Simulation summary

According to vdW-DF-cx, MgNi2Al [P4/mmm] (remark: without LO-TO splitting) has a highest optical phonon frequency at Γ of 325 cm-1.

At the PET-OMat-S (machine-learned potential) level, Ga4Sb3N [Pm-3m] (remark: without LO-TO splitting) shows a highest optical phonon frequency at Γ of 176 cm-1.

At the PET-OMat-S (machine-learned potential) level, V4Zr [I4/m] (remark: without LO-TO splitting) shows a highest optical phonon frequency at Γ of 222 cm-1.

At the PBEsol level, Mg2GaVO6 [R3] (on the lattice of Mg2InVO6) (remark: without LO-TO splitting) shows a highest optical phonon frequency at Γ of 722 cm-1.

At the MACE-MPA-0 (machine-learned potential) level, WSi8 [I4/mmm] (remark: without LO-TO splitting) shows a highest optical phonon frequency at Γ of 324 cm-1.

According to PBEsol, Nb2Mo5 [I4/mmm] (remark: without LO-TO splitting) has a highest optical phonon frequency at Γ of 258 cm-1.

According to MACE-MPA-0 (machine-learned potential), Ba4NiAu [C2/m] (remark: without LO-TO splitting) has a highest optical phonon frequency at Γ of 105 cm-1.

At the EAM (force field) level, Pd5Ni [C2/m] (remark: without LO-TO splitting) shows a highest optical phonon frequency at Γ of 225 cm-1.

At the PBEsol level, Nb3Zr2W3 [Immm] (remark: without LO-TO splitting) shows a highest optical phonon frequency at Γ of 232 cm-1.

According to PET-OMat-S+D3(BJ) (machine-learned potential), C6H4ClNO2 [P1] (at 6 GPa) (remark: without LO-TO splitting) has a highest optical phonon frequency at Γ of 3195 cm-1.

According to rVV10, C10H14O4Pt [P-1] (at 6 GPa) (remark: without LO-TO splitting) has a highest optical phonon frequency at Γ of 3173 cm-1.

According to MACE-MPA-0 (machine-learned potential), Ti2TaNbCo2Al10 [I4/mmm] (remark: without LO-TO splitting) has a highest optical phonon frequency at Γ of 379 cm-1.

At the MACE-MPA-0 (machine-learned potential) level, PdZn8 [I4/mmm] (remark: without LO-TO splitting) shows a highest optical phonon frequency at Γ of 150 cm-1.

At the PET-OMAD-S (machine-learned potential) level, SrCaPd2In4Si2 [C2] (remark: without LO-TO splitting) shows a highest optical phonon frequency at Γ of 328 cm-1.

According to PBEsol, RbCuAg2Se2 [C2/m] (remark: without LO-TO splitting) has a highest optical phonon frequency at Γ of 318 cm-1.

At the PBEsol level, MnFe2Pt9 [P4/mmm] (remark: not the ground state; without LO-TO splitting) shows a highest optical phonon frequency at Γ of 216 cm-1.

According to PBEsol, TaWCo3Ni3 [Amm2] (remark: without LO-TO splitting) has a highest optical phonon frequency at Γ of 299 cm-1.

According to PBEsol, FeNi2Ag [P4/mmm] (remark: without LO-TO splitting) has a highest optical phonon frequency at Γ of 284 cm-1.

According to rVV10, CH7P7O4 [Pc] (remark: without LO-TO splitting) has a highest optical phonon frequency at Γ of 2357 cm-1.

At the MACE-MPA-0 (machine-learned potential) level, TlInO2 [Ima2] (remark: without LO-TO splitting) shows a highest optical phonon frequency at Γ of 582 cm-1.

According to PET-OMat-S (machine-learned potential), AuAlS2 [I-42d] (remark: without LO-TO splitting) has a highest optical phonon frequency at Γ of 429 cm-1.

According to HSE06+D3, carbon dioxide (CO2) [Pbcn] (at 4 GPa) (remark: without LO-TO splitting) has a highest optical phonon frequency at Γ of 2482 cm-1. As measured, CO2 (alpha-CO2 (cubic), Pa-3) has a highest zone-centre phonon of 2344 cm⁻¹ (film, 65 K, infrared transmission spectroscopy).

According to r²SCAN+D3(BJ), C10H10Fe [P21/c] (at 1 GPa) (remark: without LO-TO splitting) has a highest optical phonon frequency at Γ of 3264 cm-1. Experiment gives C10H10Fe (P21/c) at ambient pressure a highest zone-centre phonon of 3105 cm⁻¹ (powder, 295 K, FTIR in KBr pellet).

According to SevenNet-0 (machine-learned potential), Li2Tl2SiS6 [Cc] (remark: without LO-TO splitting) has a highest optical phonon frequency at Γ of 482 cm-1.